Calculated properties

Within r2SCAN, monoclinic Mg2Hg4Te5Se (Cm) is found to have a formation energy of -0.5 eV per atom. Within SCAN, ZrAgIn (F-43m) is found to have a volume of 22 Å³ per atom. Within GLLB-SC, 10H-ZnS (+1.5% biaxial (11-20) strain at constant perpendicular cell length) is found to have a calculated smallest direct gap of 3.421 eV. As measured, unstrained ZnS (sphalerite, F-43m) has a band gap of 3.7 eV (0 K). cubic ZrRhCoAl (F-43m) was studied in vdW-DF2 (remark: not the ground state; without LO-TO splitting), where its highest zone-center phonon equals 245 cm⁻¹. Within SCAN, hexagonal Sc3CoAl3SiGe (P-6) (remark: doubtful: it includes the strain energy of another functional's geometry) is found to have a formation energy of -0.8 eV per atom. rock-salt NaF (Fm-3m) was studied in AFQMC, where its bulk modulus equals 60 GPa. When NaF (Fm-3m) is measured, the bulk modulus is 51.4 GPa (4.2 K). Within HSE06, tetragonal WNi6Zn (P4/mmm) (-1% (001) biaxial strain) is found to have a calculated band gap of 0.0 eV. Within r2SCAN, tetragonal SrC2 (I4/mmm) (-2.4% (110) biaxial strain) is found to have an energy relative to the unstrained cell of 11.79 meV/atom and a mean in-plane stress, positive in tension of -4.333 GPa. tetragonal CdHgTe2 (P-4m2) was studied in Stillinger-Weber (force field), where its volume equals 34 Å³ per atom. monoclinic AgAlSeTe (Cc) was studied in r2SCAN+SOC, where its hole mass (harmonic mean over directions) equals 0.321 m_e. Within PBEsol, trigonal GaB3As3P (P3m1) (remark: without LO-TO splitting) is found to have a highest zone-center phonon of 710 cm⁻¹. hexagonal Cu2SbTe (P-6m2) was studied in WC (remark: doubtful), where its mean Fermi velocity equals 8.159 10⁵ m/s. Within HSE06, chalcopyrite CuAlSe2 (I-42d) (+1.5% uniaxial strain along [110]) is found to have a calculated band gap of 2.2 eV. In the lab, unstrained CuAlSe2 (I-42d) shows a band gap of 2.7 eV. Within HSE06, KLuO2 (P63/mmc) (+4.5% shear strain between [1-100] and [11-20]) is found to have a calculated smallest direct gap of 5.256 eV, an energy relative to the unstrained cell of 7.682 meV/atom and a shear stress of 3.553 GPa. Within HISS, Nb2GaC MAX phase (P63/mmc) (+1.5% biaxial strain in the (0001) plane) is found to have a volume of 14 Å³ per atom. Within PBEsol, monoclinic Mg3PBr3 (Pm) is found to have an electron effective mass of 0.26 electron masses.